crystal	space group	system	method	remark	result	experimental value
orthorhombic Nb2AsP	#44	(001)-plane biaxial strain: -2.25%	PBE	-	volume 17 Å³/atom	-
hexagonal AlP (aluminium phosphide)	#194	-	r2SCAN+rVV10	-	volume 26 Å³/atom	-
hexagonal BN (boron nitride)	#187	-	optB88-vdW	-	bulk modulus 142 GPa	BN (F-43m): bulk modulus 377 GPa (synchrotron powder diffraction in a diamond anvil cell to 66 GPa)
rhombohedral HfTiGe2	#166	-	PBE	-	resistivity times mean free path, ρλ (in the basal plane) 41.27 10⁻¹⁶ Ω m²; resistivity times mean free path, ρλ (along c) 32.31 10⁻¹⁶ Ω m²	-
TiSn2S3Se3	-	2D form, uniaxial strain of +1% parallel to the shortest primitive vector	SCAN	doubtful	ionization energy 6.4 eV	-
orthorhombic HfSn3O8	#47	-	PW91	-	hole mass (harmonic mean over directions) 1.624 m_e	-
zinc-blende SiGe	F-43m	-	PET-OMat-S (machine-learned potential)	-	energy relative to the P21 structure 8.82 meV/atom	-
ThGa2	P6/mmm	+0.75% biaxial strain in the (0001) plane	PBEsol	without LO-TO splitting	highest zone-center phonon frequency 257 cm-1	-
trigonal Rb4GaVF12	#164	-	PBEsol	-	elastic constant C44 1.80 GPa	-
orthorhombic HfZrO4 (HZO)	#59	+1.6% biaxial strain in (001), no Poisson relaxation	MACE-MPA-0 (machine-learned potential)	-	energy relative to the unstrained cell 10.00 meV/atom; mean in-plane stress, positive in tension 8.424 GPa	-
LaNi2	Fd-3m	on the lattice of HfNi2	PET-OMat-S (machine-learned potential)	-	lowest optical phonon at the zone centre (negative if imaginary) 141.2 cm⁻¹	-
titania-II	#60	-	PBEsol	-	volume 10 Å³/atom	TiO2 (P42/mnm): volume 10.39 Å³/atom (300 K, diffraction)